| Crystal | Space group | Case | Functional | Remark | Calculated bandgap [eV] | lab value |
|---|---|---|---|---|---|---|
| NbSSe7Sn3 | P3m1, no. 156 | - | LDA | - | 0.00 | - |
| Cd4SSeTe2 | Aem2, no. 39 | - | DD-RSH-CAM | - | 1.57 | - |
| CdHg2MgSe4 | R3m, no. 160 | R3m ordering, 30% unlike pairs | N12 | - | 0.00 | - |
| monoclinic HNaO | - | - | DD-PBE0 | - | 7.53 | - |
| Ag2Se3Si | Cmc2_1, no. 36 | - | B1WC | - | 1.48 | - |
| HfSe4Ta | P-3m1, no. 164 | - | HSE06+D3(BJ) | - | 0.00 | - |
| ditungsten boride | I4/mcm, no. 140 | shear strain of +1.8% between the [001] and [100] directions | HSE06 | - | 0.00 | unstrained W2B (I4/mcm): band gap = 0 eV (a metal, no gap) |
| NNiSSc | P4/mmm, no. 123 | - | r²SCAN-L | doubtful: a missing or small moment may come from starting with too little spin, or none | 0.00 | - |
| AuClI2K4 | Cmmm, no. 65 | - | HSE06 | - | 3.56 | - |
| Hg5S3Se2SnTe | Cm, no. 8 | using the SnPb5S3TeSe2 cell parameters | r2SCAN | - | 0.36 | - |
| PtSn4-type IrSn4 | - | -1.2% (010) biaxial strain | TM | - | 0.00 | unstrained IrSn4 (I41/acd): band gap = 0 eV (a metal, no gap) |
| Ca2CrO3Br | P4/nmm | - | r²SCAN+D3(BJ) | not the ground state | 1.80 | - |
| orpiment (As2S3) | P21/c | -3.6% uniaxial strain along [001] | evGW0@r²SCAN | - | 2.89 | unstrained As2S3 (orpiment, P21/c): band gap = 2.6 eV (approximate) |
| Bi2Ge2S5 | P-3m1, no. 164 | P-3m1 ordering, 29% unlike pairs | HSE06 | - | 0.99 | - |
| Al3As5Ga4P2 | R3m, no. 160 | - | r2SCAN | - | 1.34 | - |
| Ge2Hf2Pd4Si2Zr | Immm, no. 71 | - | WC | - | 0.00 | - |
| Al3Hf2Ru | P6_3/mmc, no. 194 | +2.4% uniaxial strain parallel to [11-20] | HSE06 | - | 0.00 | - |
| Be2F3I | Cm, no. 8 | +1.5% uniaxial strain parallel to [010] | rev-vdW-DF2 | - | 4.57 | - |
| FrKNaSb | P-3m1, no. 164 | using the FrRbNaSb cell parameters | HSE06 | - | 0.64 | - |
| Hf3Zr3GeSi2 | P-62m | +0.5% biaxial strain in the (11-20) plane | r²SCAN+SOC | - | 0.00 | - |
| Mn4Ir3PtSn4 | P-43m | spins tetrahedral | HSE06 | - | 0.00 | - |
| BaCo4P4Y | P4/mmm, no. 123 | P = 3 GPa | HSE06 | - | 0.00 | - |
| As4BGa4P | Imm2, no. 44 | - | r²SCAN0 | - | 1.79 | - |
| Cu7Ni3 | Cm, no. 8 | - | HSE06 | - | 0.00 | - |